[LDA] Al₅AgTi₂ (space group #123), mercury on the aluminum site (Hg_Al) (next to 8 Al and 4 Ti), 1-in-20 replacement: DOS within ~0.4 eV of EF = 0.420 states/eV per atom
[r2SCAN] MgGeO₃ ilmenite, titanium on the germanium site (Ti_Ge), 1-in-8 replacement: calculated largest energy gap near the Fermi level = 4.241 eV, calculated electronic gap between occupied and empty levels = 4.241 eV [observed: undoped MgGeO3 (Pbca): optical gap = 5.68 eV (polycrystal, 295 K, diffuse reflectance)]
[mBEEF] Ag₄AuPd (space group #12), neutral vacant silver site (Va_Ag) (next to 7 Ag, 2 Au and 3 Pd), 36-atom supercell, referenced to the pure elements (remark: doubtful: it includes the strain energy of another functional's geometry): formation enthalpy = 0.75 eV
[PBEsol] Zr₂N₂Te (space group #194), arsenic on the tellurium site (As_Te), 1-in-6 replacement: substitution energy = 0.61 eV
[MS-PBEl] Pd₂ZrSi₂ (space group #139), neutral nitrogen in an interstitial position (Nᵢ), calculated in a cell of 25 atoms: DOS within ~0.4 eV of EF = 0.430 states/eV per atom
[HISS+SOC] NiTaP (0 1 0) (space group #62), 7.1 Å thick (remark: doubtful: it includes the strain energy of another functional's geometry): surface energy γ = 2.53 J/m2
[LAK] hilgardite-1A (Ca₂H₂B₅O₁₀Cl), neutral vacant hydrogen site (Va_H) (site 1 of 2), 40-atom supercell, referenced to the pure elements (remark: doubtful: it includes the strain energy of another functional's geometry): formation enthalpy = 2.97 eV
[HISS] MnPdSrGe₂ (1 0 0) (space group #119), 8.5 Å thick: total magnetic moment per atom = 0.69 Bohr magnetons per atom
[HSE12s+SOC] MnP-type WP, bromine on the phosphorus site (Br_P), 1-in-16 replacement: DOS within ~0.4 eV of EF = 0.387 states/eV per atom
[HSE06] SnAu₂BaSb (space group #119), neutral vacant antimony site (Va_Sb), calculated in a cell of 25 atoms: DOS within ~0.4 eV of EF = 0.403 states/eV per atom
[r2SCAN] BiCdBaF (1 0 0) (space group #129), 9.3 Å thick: EA = 2.20 eV
[PBEsol] Pt₅Co (space group #38), neutral vacant platinum site (Va_Pt) (site 1 of 5), calculated in a cell of 36 atoms: DOS within ~0.4 eV of EF = 1.379 states/eV per atom, near-EF spin polarization = -32.17 %, total magnetic moment per cell = 21.92 μB, maximum spin magnetic moment on a single atom = 2.169 μB